Crystal  Space group  Case  expt.  Theory  Remark  Result
ZrTi5N6  P-3m1  -  -  rVV10  doubtful: it includes the strain energy of another functional's geometry  formation enthalpy -1.75 eV atom⁻¹
TiMo3  Fm-3m  -  -  PBEsol+SOC  -  mean atomic volume 15.2 Å3/atom
Nb2O2I3Br  P1  -  -  DFT-PBEsol  doubtful  directionally averaged hole effective mass (harmonic mean) 3.802 m0
Mg3N2  P63/mmc  +2% biaxial strain in the (0001) plane  unstrained Mg3N2 (Ia-3): band gap 2.8 eV  mBJ  -  calculated bandgap energy 2.53 eV
CaBiTe3  C2/m  -  -  DFT-r2SCAN  -  formation enthalpy -0.72 eV atom⁻¹
Mo2RhPt  Pmmm  -  -  DFT-r2SCAN  -  electronic DOS in a window of about ±0.2 eV centered on the Fermi energy 0.714 states/eV per atom; mean magnitude of the group velocity on the Fermi surface 4.514 10⁵ m/s
Cu2SiS2Se  Imm2  -  -  rev-vdW-DF2  doubtful  directionally averaged hole effective mass (harmonic mean) 1.083 m0
dhcp Pd  P63/mmc  -  -  DFT-HSE06  -  lowest zone-centre optic mode frequency (negative when imaginary) 25.39 cm^-1
FrCs4HBr4  I4/m  -  -  DFT-r2SCAN  without LO-TO splitting  highest phonon wavenumber at q = 0 (without LO–TO splitting) 401 cm^-1
NbAg3  P4/nmm  -  -  PBEsol+DMFT  -  largest long-lived d-shell local moment in the paramagnetic state 0.170 μB; instantaneous d-shell moment (maximum over sites) 1.769 μB; m*/m_band 1.108
CuAu-ordered CuInS2  P-4m2  +3% equibiaxial strain in (100)  unstrained CuInS2 (chalcopyrite, I-42d): band gap 1.53 eV (300 K)  DFT-HSE06  -  calculated bandgap energy 1.00 eV
Cd2Pb2S3Se  Pmm2  -  -  TASK  -  electron band mass 0.40 m0